Calculated properties

SevenNet-0 (machine-learned potential) gives CuAl2-type In₂Ag a volume per atom of 23.6 Å³ per atom. Experiment gives In2Ag (I4/mcm) a volume of 22.17 Å³/atom (diffraction).
r2SCAN meta-GGA predicts that Co4CuAgAl2 [Cmmm] (+3% biaxial strain in the (001) plane) has a volume per atom of 13.1 Å³ per atom.
r²SCAN+rVV10+SOC predicts that Ta4NiIr7 [C2/m] (+2% biaxial strain in the (001) plane) has a volume per atom of 15.1 Å³ per atom.
HSE06 hybrid DFT predicts that the zirconium titanium vanadium silicide ZrTiVSi₆ [Cm] has a volume per atom of 14.3 Å³ per atom.
HSE06 hybrid DFT gives Sc2InP [C2/m] an electronic density of states near the Fermi level (within about 0.4 eV) of 0.399 states/eV per atom and a Γ-point frequency of the computational cell's topmost phonon branch of 362.4 cm-1.
r2SCAN meta-GGA predicts that TaAg2In [F-43m] has an electron MFP at 300 K of 5.043 nm.
HSE06 hybrid DFT gives the rubidium gold fluoride Rb₂AuF [Cmcm] a formation energy of -1.41 eV per atom.
PET-OMat-S (machine-learned potential) gives K2HgSe2 [I4/mmm] a formation energy of -0.87 eV per atom.
r2SCAN meta-GGA gives ordered PbS₀.₂₅Se₀.₅Te₀.₂₅ [R3m] a volume per atom of 30.0 Å³ per atom.
r2SCAN meta-GGA predicts that TiPtCu2 [P4/mmm] (on the lattice of HfPtCu2) has a lowest ω_opt(Γ) (< 0 if imaginary) of 90.47 cm-1.
DFT (PBEsol) gives LuCoIrGe2 [I-4m2] a volume per atom of 16.0 Å³ per atom.
r2SCAN meta-GGA predicts that TaPt intermetallic [Pmma] has a unit cell dimension a of 4.642 Å, a b lattice parameter of 2.787 Å, a cell length c of 5.003 Å, a crystal density of 19.29 g/cm3, a mean nearest-neighbour (NN) spacing of 2.787 Å and an average distance between Ta and its 12 nearest neighbours of 2.843 Å.
MS0 predicts that V4Al3 [I4/mmm] has a volume per atom of 14.3 Å³ per atom.
DFT (PBEsol) predicts that ScVO4 [Cmcm] has a CBM effective mass of 1.06 mₑ.
HSE06 hybrid DFT gives the titanium tantalum gold carbide TiTaAuC [R3m] an electronic density of states near the Fermi level (within about 0.2 eV) of 0.210 states/eV per atom and an average vF of 4.319 10⁵ m/s.
rMGGAC gives Li₅PS [P4/mmm] (+1.6% strain along [001], no Poisson relaxation) (remark: doubtful: the run may have ended in a false, metastable or unconverged electronic or spin state) a calculated band gap Eg of 2.36 eV.
HSE06 hybrid DFT predicts that wolframite-type TaScO₄ (uniaxially strained by -1% along [010]) has a calculated band gap Eg of 5.82 eV.
PBEsol on HSE06 bands+SOC predicts that WMoS3Se [P3m1] has an isotropically averaged electron mobility μe at 300 K of 234.1 cm²/(V s), a basal-plane electron mobility at 300 K of 351.1 cm²/(V s), a c-axis electron mobility at 300 K of 0.053 cm²/(V s), a one-third of the trace of the hole mobility tensor at 300 K of 334.4 cm²/(V s), a basal-plane hole mobility at 300 K of 405.2 cm²/(V s) and a μh (∥ c, 300 K) of 192.8 cm²/(V s).
DFT (PBEsol) predicts that cubic SnBaO₃ has a volume per atom of 14.0 Å³ per atom. In the lab, SnBaO3 (Pm-3m) shows a volume of 13.87 Å³/atom (diffraction).
r2SCAN meta-GGA gives TaGeSb [P4/nmm] an intrinsic resistivity at 300 K of 47.3 uOhm cm.
DFT-LDA predicts that Al₅PBi₂Sb₂ [Imm2] has a CBM effective mass of 0.10 mₑ.
PET-OMat-S (machine-learned potential) predicts that Sr₄GeTe₅ [I4/mmm] has a formation energy of -1.36 eV per atom.
DFT-LDA predicts that the silver titanium indium oxide Ag₂TiInO₄ [C2/m] (remark: not the ground state) has an electronic density of states near the Fermi level (within about 0.4 eV) of 0.430 states/eV per atom and a maximum spin magnetic moment on a single atom of 0.376 μB.
HSE06 hybrid DFT gives TiAu₄Al intermetallic [Cmmm] a formation energy of -0.42 eV per atom.